DFT results

La6As2SbBi3 (#12) was studied in hybrid DFT (HSE06), where its calculated band gap equals 0.00 eV.
Within hybrid DFT (HSE06), the Zr-In compound Zr5In (#189) is found to have a cell volume per atom of 23.0 Å3/atom.
YAuCu (I4mm) was studied in DFT-PBEsol, where its compression modulus equals 104 GPa.
Ca4Si2Se7S (#6) was studied in PET-OMat-S (machine-learned potential), where its formation energy equals -1.34 eV per atom.
Within hybrid DFT (HSE06), C54 TiSi2 (uniaxial [100] strain of -1.2%) is found to have a minimum optical phonon frequency ω_min at the Γ point (imaginary modes negative) of 199.3 cm^-1.
InAsS3 (#36) was studied in r2SCAN+rVV10, where its calculated lowest direct bandgap equals 1.670 eV.
Al2B3N4P (#44) was studied in TASK, where its calculated band gap equals 1.68 eV.
CsNa2LaBr6 (R3) was studied in hybrid DFT (HSE06), where its calculated band gap equals 5.58 eV.
the Ag-In-Sn-Bi compound Ag3InSnBi (#146) was studied in DFT-PBEsol (remark: without LO-TO splitting), where its highest-frequency Γ mode without LO–TO splitting equals 201 cm^-1.
the Cu-Zr-Bi compound Cu2ZrBi2 (#164) was studied in PET-OMAD-S (machine-learned potential), where its cell volume per atom equals 22.6 Å3/atom.
Within DFT (r2SCAN), the Mg-La-Zn compound Mg2LaZn2 (#139) ((110)-plane biaxial strain: -1%) is found to have a strain perpendicular to the (110) plane of 0.782 %.
Within PET-OMAD-S+D3(BJ) (machine-learned potential), GaIn3P3As (#6) ((001)-plane biaxial strain: -1.5%) (remark: without LO-TO splitting) is found to have a highest-frequency Γ mode without LO–TO splitting of 363 cm^-1.
mercury tin selenide (HgSnSe) (#67) (at 4.5 GPa) was studied in PET-OMAD-S (machine-learned potential), where its cell volume per atom equals 23.4 Å3/atom.
AgAlTe2 (I-42d) was studied in PET-OMAD-S (machine-learned potential), where its cell volume per atom equals 30.0 Å3/atom. As measured, it has a volume of 29.31 Å³/atom (diffraction).
Within hybrid DFT (HSE06), the Ba-Pd-Al compound BaPd2Al (#59) is found to have a calculated band gap of 0.00 eV.
Cu2CdSiSe2Te2 (C2) was studied in DFT (r2SCAN), where its hole effective mass (harmonic mean over directions) equals 0.227 m₀.